Calculated properties

| formula | symmetry | case | theory | remark | result | experiment |
|---|---|---|---|---|---|---|
| Pt<sub>3</sub>S<sub>2</sub>Se<sub>2</sub>Te<sub>2</sub> | P3m1, #156 | As dopant on a S site (site 2 of 2), 1 in 8 | HSE06+D3(BJ) | - | electronic DOS in a window of about ±0.4 eV centered on the Fermi energy 0.143 states/eV per atom | - |
| KAgF3 | Pnma | (100) surface, 12.3 Å film | r2SCAN+rVV10 | - | electronic DOS in a window of about ±0.2 eV centered on the Fermi energy 0.238 states/eV per atom | - |
| Zn<sub>4</sub>S<sub>3</sub>Se | Pmc2<sub>1</sub>, #26 | B dopant on a Zn site (site 2 of 4), 1 in 16 | r2SCAN+D3(BJ) | doubtful: it includes the strain energy of another functional's geometry | ΔE<sub>sub</sub> 3.89 eV | - |
| Sc3Ag3TeSe5 | P31m | - | PET-MAD-S 1.6+D3(BJ) (machine-learned potential) | - | ΔE<sub>f</sub> -1.24 eV atom⁻¹ | - |
| Ni2AgSn4 | R-3m | - | DFT-r2SCAN | - | ΔE<sub>f</sub> -0.11 eV atom⁻¹ | - |
| LuLi<sub>5</sub> | C2/m, #12 | - | DFT-r2SCAN | - | electronic DOS in a window of about ±0.4 eV centered on the Fermi energy 0.607 states/eV per atom | - |
| MgHfNiCu(110) | F-43m, #216 | 4.4 Å film | DFT-r2SCAN | - | E<sub>vac</sub> − E<sub>F</sub> 3.83 eV | - |
| Ni3C | R-3c | - | DFT-HSE06 | - | calculated band gap E<sub>g</sub> 0.00 eV | - |
| TiAl3-type Pd3In | I4/mmm | - | optB86b-vdW | - | electronic DOS in a window of about ±0.4 eV centered on the Fermi energy 0.571 states/eV per atom | - |
| PtPdTeSe3 | Pc | (010) surface, 18.0 Å film | DFT-HSE06 | - | calculated band gap E<sub>g</sub> 0.00 eV | - |
| MgCdZn<sub>2</sub>Te<sub>4</sub> | Pm, #6 | neutral Zn vacancy (site 1 of 2), 32-atom cell | DFT (LDA) | doubtful: the moment doesn't fit the electron count, so bands are partly filled on this k-mesh | total spin moment per cell 0.630 Bohr magnetons; maximum atom-resolved spin moment 0.144 Bohr magnetons | - |
| CdHgZn<sub>6</sub>Te<sub>3</sub>Se<sub>5</sub> | Cm, #8 | - | MACE-MPA-0 (machine-learned potential) | - | ΔE<sub>f</sub> -0.53 eV atom⁻¹ | - |
| ilmenite-type calcium tin oxide | - | Au dopant on a Sn site, 25% Au | EV93 | doubtful | calculated widest gap in the density of states around E<sub>F</sub> 0.907 eV | undoped CaSnO3 (R-3): band gap 4.4 eV (powder, optical absorption) |
| Ta5Ru | P4/mmm | (110) surface, 4.5 Å film | PBEsol+DMFT | - | calculated band gap E<sub>g</sub> 0.00 eV | - |
| copper(II) pyrovanadate(010) | Fdd2, #43 | 10.2 Å film | r2SCAN+D3(BJ) | not the ground state | surface energy σ 0.66 J/m2 | - |
| Sn<sub>2</sub>Ge<sub>3</sub>Se<sub>4</sub>Te(010) | Cm, #8 | 6.1 Å film | DFT-r2SCAN | - | calculated min. direct gap 1.048 eV | - |